Calculated properties

When InGaAlAs3 [Imm2] is calculated with DFT-PBEsol, the heat of formation is -0.30 eV per atom. We ran DFT-PBE on the (11-20) surface of PtAu [P-6m2] (9.7 Å film) (remark: doubtful) and found that its DOS within ~0.2 eV of E_F is 0.639 states/eV per atom. We ran PET-OMat-S (machine-learned potential) on In(Sn) in Hf2SnTe6 [P-3m1] (1-in-4 replacement) (remark: doubtful: it includes the strain energy of another functional's geometry) and found that its energy of substitution is 0.10 eV. Experiment gives NbNi3 (Pmmn) a = 4.25, b = 5.11, c = 4.54 Å (diffraction, on the paper's own axes). We ran DFT (r2SCAN) on D0a NbNi3 and found that its unit-cell edge length a is 4.217 Å, its b-axis lattice constant is 5.063 Å, its c-axis lattice parameter is 4.511 Å, its mass density is 9.276 g cm⁻³, its average nearest-neighbor distance ⟨d_NN⟩ is 2.503 Å and its smallest interatomic separation is 2.492 Å. When ordered CsI0.25Br0.75 [Im-3m] is calculated with AM05, the electron effective mass is 0.32 m₀. When the (110) surface of NiCuZn2 [Pmmm] (4.2 Å film) is calculated with vdW-DF-C09, the computed band gap is 0.00 eV. When the (001) facet of Li2HOI [Pnma] (13.0-Å-thick slab) is calculated with PW91, the E_vac − E_CBM is 2.01 eV. When ordered Al0.25In0.75P0.5As0.25Sb0.25 [Pmm2] is calculated with PET-OMat-S (machine-learned potential), the heat of formation is -0.23 eV per atom. We ran MACE-MPA-0 (machine-learned potential) on In(Ge) (site 1 of 12) in Ge3C [Cm] (1-in-36 replacement) and found that its energy of substitution is 0.01 eV. When a sheet of NbS2 [R-3m] (4 layers) is calculated with DFT (LDA), the DOS within ~0.2 eV of E_F is 0.554 states/eV per atom. We ran PET-OMAD-S+D3(BJ) (machine-learned potential) on Cs5AgS3 [P-62m] and found that its volume is 35.4 Å3/atom. As measured, the (001) surface of TaC (Fm-3m) has a work function of 4.3 eV ((001) face, experiment quoted from Aizawa). We ran DFT-PBE on the (001) facet of B1 tantalum carbide (6.7-Å-thick slab) and found that its work function Φ is 3.48 eV. We ran DFT-PBE on V(Hf)× in HfNbC2 [Pmmn] (32 atoms per supercell) and found that its mean radial shift ⟨Δr⟩ of the defect's first neighbours (negative if inward) is 0.064 Å and its maximum displacement of a host atom from its unrelaxed position is 0.108 Å. Experimentally, InAs (F-43m) has a shear modulus of 28 GPa, a Young's modulus of 74 GPa, a C11 of 83.29 GPa (zincblende, 298 K, n-type, ultrasound), a C12 of 45.3 GPa, a C44 of 39.59 GPa (zinc blende, 300 K) and a Poisson's ratio of 0.3. When indium arsenide is calculated with PBE+D3(BJ) (remark: doubtful), the Hill-averaged shear modulus G_H is 12.30 GPa, the Young's modulus E in the Hill approximation is 34.30 GPa, the stiffness matrix element C11 is 69.42 GPa, the stiffness matrix element C12 is 46.22 GPa, the stiffness matrix element C44 is 12.80 GPa and the ν_VRH is 0.394. When hexagonal GST-147 [P-3m1] is calculated with optB86b-vdW, the computed electronic gap between occupied and empty levels is 0.153 eV. We ran vdW-DF-cx on O(i)× in ordered Hf0.5Zr0.5S2 [P-3m1] (referenced to the elemental phases, 24 atoms per supercell, biaxial ε_∥ = +1.5% in (0001)) and found that its formation energy E_f is -1.42 eV. When AgCuAl [P3m1] is calculated with MACE-MPA-0 (machine-learned potential), the stiffness matrix element C44 is 32.52 GPa. We ran DFT-PBEsol on the (010) facet of BiSb3SeTe5 [Cm] (6.4-Å-thick slab) and found that its work function Φ is 4.69 eV. When In4As3N [Pm-3m] is calculated with PET-OMAD-S (machine-learned potential), the volume is 20.5 Å3/atom. We ran DFT (r2SCAN) on Sn2Si4C3Ge3 [P3m1] and found that its heat of formation is 0.40 eV per atom. When VO2 (P21/c) is measured, the work function is 4.81 eV. We ran DFT-PBE on the (001) surface of rutile VO2 [P42/mnm] (4.3 Å film) and found that its work function Φ is 4.93 eV. We ran PET-OMat-S (machine-learned potential) on As(Ge) (site 2 of 3) in ordered Ge0.3Si0.7 [R3m] (1-in-9 replacement) and found that its energy of substitution is 0.31 eV. When a neutral Ge interstitial in Sn3Ge3N8 [R3] (28-atom cell, from the pure elements) is calculated with DFT-PBEsol, the formation energy E_f is 2.80 eV. When ordered Mg0.75Zn0.25S0.75Te0.25 [Amm2] is calculated with DFT (LDA), the hole effective mass (harmonic mean over directions) is 0.329 m₀ and the ΔH_mix relative to Zn4S3Te (Amm2) and Mg4S3Te (Amm2) is -23.40 meV atom⁻¹.